{"compound": "Cd3STe2", "space_group": "Imm2, orthorhombic", "system": "-2% biaxial strain in the (001) plane", "method": "AM05", "calculated band-gap energy [eV]": 0.61}
{"compound": "Sn2Ge3", "space_group": "C2/m", "method": "GGA-PBEsol", "remark": "metallic, and in good metals electrons carry most of the heat; the lattice part leaves out scattering by electrons, so may be too high", "softest optical mode frequency at q = 0 (negative if unstable) [cm-1]": 46.51, "average κ_L at 300 K [W/(m K)]": 13.31, "average lattice thermal conductivity of the isotopically pure crystal at 300 K [W/(m K)]": 13.97}
{"compound": "CV2", "space_group": "P-3m1", "system": "+2.4% uniaxial strain along [11-20]", "method": "GGA-PBEsol", "remark": "doubtful: the cells may differ in a second way, such as a distortion that only some of them made, so their differences needn't come from the stated change", "softest optical mode frequency at q = 0 (negative if unstable) [cm-1]": 251.0}
{"compound": "CaAuSi", "space_group": "P4/nmm", "method": "SCAN", "enthalpy of formation [eV atom⁻¹]": -0.58}
{"compound": "Ca4ZnCuO6", "space_group": "C2/m, monoclinic", "method": "HSE06", "net magnetic moment μ [μ_B/atom]": 0.08}
{"compound": "NbZnPt2", "space_group": "P4/mmm, tetragonal", "method": "r²SCAN", "average DOS within approximately ±0.4 eV of the Fermi level [states/eV per atom]": 0.795, "largest normal-mode wavenumber at the simulation cell's Brillouin-zone center [cm-1]": 232.9, "ΔE_mix vs. P4/mmm NbPt and P4/mmm ZnPt [meV per atom]": 263.4}
{"compound": "AlAsO4", "space_group": "Cmcm, orthorhombic", "method": "r²SCAN", "cell volume per atom [Å³ per atom]": 10.5, "observed": "AlAsO4 (P3121): volume = 13.68 Å³/atom (diffraction)"}
{"compound": "KAgC2", "space_group": "P4/mmm, tetragonal", "system": "-2.25% biaxial strain in the (110) plane", "method": "r²SCAN", "remark": "without LO-TO splitting", "maximum zone-center phonon frequency (no LO-TO splitting) [cm-1]": 2081, "observed": "unstrained KAgC2 (P4/mmm): highest zone-centre phonon = 1963 cm⁻¹ (Raman)"}
{"compound": "CsKAg2O4", "space_group": "C2", "method": "GGA-PBEsol", "softest optical mode frequency at q = 0 (negative if unstable) [cm-1]": 57.51, "mean high-frequency relative permittivity": 3.826, "long-wavelength refractive index n_∞ averaged over polarisation directions": 1.956}
{"compound": "BaMgSbH", "space_group": "P3m1, trigonal", "method": "PBEsol on HSE06 bands + SOC", "300 K electron mobility averaged over x, y and z [cm²/Vs]": 96.99, "basal-plane component of the electron mobility tensor at 300 K [cm²/Vs]": 117.0, "μ_e,∥c (300 K) [cm²/Vs]": 57.05, "isotropically averaged hole mobility (T = 300 K) [cm²/Vs]": 56.95, "basal-plane hole mobility at 300 K [cm²/Vs]": 74.40, "μ_h along c at 300 K [cm²/Vs]": 22.03}
{"compound": "InGa2Bi3", "space_group": "I-4m2, tetragonal", "method": "HSE06", "calculated band-gap energy [eV]": 0.00}
{"compound": "AgAu5Zn4", "space_group": "C2/m, monoclinic", "method": "GGA-PBEsol", "remark": "doubtful: the cell and its end members may not have kept one structure", "ΔE_mix vs. Immm Au3Zn2 and Immm Ag3Zn2 [meV per atom]": 0.565}
{"compound": "CdPtNiPb", "space_group": "F-43m, cubic", "method": "SevenNet-0 (machine-learned potential)", "softest optical mode frequency at q = 0 (negative if unstable) [cm-1]": 34.53}
{"compound": "CsKPdCl4", "space_group": "Pmmm, orthorhombic", "system": "-1.5% biaxial strain in the (001) plane", "method": "WC", "calculated band-gap energy [eV]": 1.53}
{"compound": "BeZnS2", "space_group": "P-4m2, tetragonal", "system": "+3% biaxial strain in the (001) plane", "method": "HSE06", "calculated band-gap energy [eV]": 4.14}
{"compound": "CsRb2NbSe3Te", "space_group": "Cm", "method": "r²SCAN+SOC", "cell volume per atom [Å³ per atom]": 40.1}